First-principles data

Compound & Symmetry & Case & Method & Remark & Result & measured \\
\hline
C6H5IN2 & P-1 & - & EV93 & doubtful & m$_{e}$* 4.58 m_0 & - \\
Sn2MnSe3S3 & Cm & - & rVV10 & - & magnetization M 0.32 μ_B/atom & - \\
ZnIn$_{2}$GeO$_{6}$ & P4/mmm, #123 & - & MACE-MPA-0 (machine-learned potential) & without LO-TO splitting & maximum zone-center phonon frequency (no LO-TO splitting) 691 cm^-1 & - \\
rhombohedral BiAlO$_{3}$ & - & ε$_{biax}$ = +2% in the (10$\bar{1}$0) plane & HSE & - & calculated band gap 4.16 eV & - \\
ordered Sn$_{0.5}$Ge$_{0.25}$Si$_{0.25}$O$_{2}$ & I$\bar{4}$, #82 & - & MACE-MPA-0 (machine-learned potential) & - & average volume per atom 10.4 Å³/atom & - \\
MnFe3Pd3Ni & Pmm2 & - & GGA-PBEsol & doubtful: the average over energy may be far from the value at the Fermi level itself, and can even change the other way & N(E) within ~0.2 eV of E$_{F}$ 0.697 states/eV per atom & - \\
Sc$_{2}$In$_{2}$N$_{3}$F$_{3}$ & C2, #5 & - & HSE & - & calculated E$_{g}$ (direct) 3.173 eV; median of the optical transition energies 6.965 eV & - \\
CeOBiS$_{2}$ & P4/nmm, #129 & - & rev-vdW-DF2 & - & unit-cell parameter a 3.995 Å; lattice parameter c 13.47 Å; ρ 6.633 g cm⁻³; average nearest-neighbor distance 2.547 Å & a = 4.019, c = 13.573 Å (single crystal, 293 K, single-crystal X-ray diffraction) \\
ordered Sn$_{0.25}$Ge$_{0.75}$Se$_{0.5}$Te$_{0.5}$ & R3m, #160 & - & rev-vdW-DF2 & - & average volume per atom 26.4 Å³/atom & - \\
intermetallic TaNi$_{3}$AlGa & Pmma, #51 & - & GGA-PBEsol & - & N(E) within ~0.4 eV of E$_{F}$ 0.669 states/eV per atom; configurational energy (Pmmm ordering taken as zero) 0.971 meV per atom & - \\
Au2ZnSiSeTe3 & P1 & - & r²SCAN & - & average volume per atom 29.6 Å³/atom & - \\
lead tin magnesium selenide (PbSnMgSe$_{3}$) & P2$_{1}$/m, #11 & - & SOGGA & - & hole effective mass (harmonic mean over directions) 0.183 m_0 & - \\
ordered CdS$_{0.25}$Te$_{0.75}$ & R3m, #160 & - & GGA-PBEsol & doubtful: the gap is so narrow that the bands may be inverted & m$_{e}$* 0.05 m_0 & - \\
Al$_{5}$N$_{2}$PAs$_{2}$ & R3m, #160 & R3m ordering, 10% unlike pairs & SCAN+rVV10 & doubtful: it includes the strain energy of another functional's geometry & energy relative to the R3m ordering with 20% unlike pairs -0.390 meV per atom & - \\
intermetallic HfPd$_{5}$Al$_{4}$ & P4/mmm, #123 & - & DFT-LDA & - & calculated band gap 0.00 eV & - \\
HfPtSSe$_{3}$ & Pm, #6 & - & MACE-MPA-0+D3(BJ) (machine-learned potential) & - & lowest Γ-point phonon frequency excluding acoustic modes (imaginary reported as negative) 61.63 cm^-1 & - \\
iron indium gallium boride (Fe$_{6}$InGaB) & P$\bar{6}$, #174 & ferromagnetic order & DFT-LDA & doubtful: it includes the strain energy of another functional's geometry & E$_{form}$ -0.01 eV/atom & - \\
ordered Hf$_{0.5}$Zr$_{1.5}$NiGeSi & Cm, #8 & - & PET-OMat-S (machine-learned potential) & - & average volume per atom 16.4 Å³/atom & - \\
FePSe & P21/c & -1.5% uniaxial strain along [001] & SevenNet-0 (machine-learned potential) & - & strain energy E$_{s}$ 1.350 meV per atom; uniaxial stress (tension positive) -1.908 GPa & - \\
C8H4As2 & P21/c & - & HSE06+D3(BJ) & - & average volume per atom 14.4 Å³/atom & - \\
ZrS$_{2}$I$_{2}$ & P$\bar{1}$, #2 & ε$_{biax}$ = +0.5% in the (001) plane & r2SCAN+D3(BJ) & - & average volume per atom 31.2 Å³/atom & - \\
TiIr & Pm-3m & - & HSE & - & calculated band gap 0.00 eV & TiIr (phase not stated): band gap 0 eV (a metal, no gap) \\
Al$_{3}$Ga$_{3}$N$_{5}$As & P3m1, #156 & - & HSE & - & N(E) within ~0.4 eV of E$_{F}$ 0.083 states/eV per atom & - \\
ordered TiRhGa$_{0.5}$Al$_{0.5}$ & P$\bar{6}$m2, #187 & - & r²SCAN & - & calculated band gap 0.00 eV & - \\